Simulation summary

Within HSE06@PBE, a sheet of HfSn3S8 (+2% biaxial strain in its plane) is found to have a computed smallest direct gap of 1.907 eV.

triclinic CdSnSiGeO$_7$ (P1) (under uniaxial strain of +1.2% in the [010] direction) was studied in BLYP, where its computed smallest direct gap equals 2.458 eV.

Within PBE+D3(BJ), c-BP (under uniaxial strain of +3% in the [111] direction) is found to have a computed smallest direct gap of 2.901 eV. In the lab, BP (F-43m) shows a smallest direct gap of 4.25 eV (film, photo- and electroreflectance).

NaMgAs (P4/nmm) (-0.75% biaxial strain in the (001) plane) was studied in GW (G0W0 from PBE), where its computed smallest direct gap equals 1.724 eV.

perovskite KZnF3 (Pm-3m) (+2% uniaxial strain along [001]) was studied in HSE06@PBE, where its computed smallest direct gap equals 7.744 eV.

Within PBE, a sheet of TiSSe (on the lattice of SnSSe) is found to have a computed smallest direct gap of 0.387 eV.

tetragonal Zn$_2$Ge$_3$Sn$_3$O$_8$ (P4mm) was studied in rev-vdW-DF2, where its computed smallest direct gap equals 1.187 eV.

Within GLLB-SC, rhombohedral KAgBrI (R3m) (P = 1.5 GPa) is found to have a computed smallest direct gap of 4.144 eV.

NiO (P42/mmc) was studied in PBE0, where its computed smallest direct gap equals 3.065 eV. Measurements on NiO (R-3m) find a band gap of 4.0 eV (powder, O K-edge x-ray emission and absorption).

rhombohedral Mg$_2$SSe (R$\bar{3}$m) ((11$\bar{2}$0) plane strained biaxially by -2.4%) was studied in mBJ, where its computed smallest direct gap equals 3.815 eV.

Within HSE06@PBE, rhombohedral Al$_3$GaO$_6$ (R3) is found to have a computed smallest direct gap of 6.356 eV. As measured, Al3GaO6 (alloy, R-3c) has a band gap of 7.88 eV (film, XPS energy-loss onset).

Within HSE06@PBE, w-BN (P63mc) (+2% uniaxial strain along [11-20]) is found to have a computed smallest direct gap of 9.725 eV. When BN (hexagonal (layered), P63/mmc) is measured, the smallest direct gap is 6.42 eV (film, 300 K, photocurrent excitation spectroscopy).

Within HSE06, tetragonal Ca$_2$ScNbO$_6$ (I4/m) is found to have a computed smallest direct gap of 4.741 eV.

Within r2SCAN+rVV10, orthorhombic InOH (Fddd) is found to have a computed smallest direct gap of 2.871 eV.

Within HSE06, TiZrS4 (P3m1) is found to have a computed smallest direct gap of 1.179 eV.

monoclinic YGa$_2$Al$_3$N$_6$ (Cm) was studied in HSE06@PBE, where its computed smallest direct gap equals 3.576 eV.

trigonal MgZn$_2$S$_2$Se (P3m1) was studied in HSE06@PBE, where its computed smallest direct gap equals 2.868 eV.

trigonal Sn$_3$SSe$_5$ (P3m1) was studied in PBE0, where its computed smallest direct gap equals 2.167 eV. Experimentally, Sn3SSe5 (alloy, P-3m1) has an optical gap of 1.41 eV (300 K, piezoreflectance).

Within PW91, CsAgO (I4/mmm) (started as I4/mmm) is found to have a computed smallest direct gap of 1.459 eV.

Within HSE06, trigonal MgCdSTe (P3m1) ((0001) plane strained biaxially by +2%) is found to have a computed smallest direct gap of 1.559 eV.

tetragonal LaScAl$_2$O$_6$ (P4/mmm) (cell parameters taken from LaYAl$_2$O$_6$) was studied in PBE, where its computed smallest direct gap equals 2.428 eV.

zinc-blende CdSe (F-43m) was studied in GW (G0W0 from PBE), where its computed smallest direct gap equals 1.194 eV. When it is measured, the band gap is 1.7 eV (zincblende, 300 K).

monoclinic CsReN$_2$F$_2$ (C2/c) (under uniaxial strain of +2% in the [100] direction) was studied in LDA, where its computed smallest direct gap equals 1.099 eV.

wurtzite InN (P63mc) (+1.5% uniaxial strain along [1-100]) was studied in HSE06, where its computed smallest direct gap equals 0.454 eV. Experiment gives unstrained InN (wurtzite, P63mc) a band gap of 0.7 eV (298 K, approximate).

trigonal ZnBeSeTe (P3m1) was studied in PW91, where its computed smallest direct gap equals 1.270 eV.

Within rev-vdW-DF2, monoclinic Ge$_3$SiO$_8$ (C2/m) is found to have a computed smallest direct gap of 2.099 eV.

Within r²SCAN, NaCuO (I4/mmm) (-3.6% biaxial strain in the (001) plane) is found to have a computed smallest direct gap of 1.757 eV.

Within PBEsol, tetragonal HfSi$_4$C$_5$ (I$\bar{4}$) (cell parameters taken from GeSi$_4$C$_5$) is found to have a computed smallest direct gap of 1.955 eV.

Ba2ZrSnO6 (Fm-3m) was studied in r2SCAN0, where its computed smallest direct gap equals 7.266 eV. In experiments on BaZr0.5Sn0.5O3 (alloy, Pm-3m), the band gap is 4.2 eV (UV-vis diffuse reflectance at room temperature).

Within HSE06, trigonal Ge$_2$As$_2$Te$_5$ (P$\bar{3}$m1) (P = 1.5 GPa) is found to have a computed smallest direct gap of 0.412 eV.

Within GW (G0W0 from PBE), tetragonal In$_2$PAs (P$\bar{4}$m2) is found to have a computed smallest direct gap of 0.743 eV.

trigonal InGaAlP$_3$ (P3m1) ((11$\bar{2}$0) plane strained biaxially by +0.75%) was studied in HSE06@PBE, where its computed smallest direct gap equals 1.936 eV.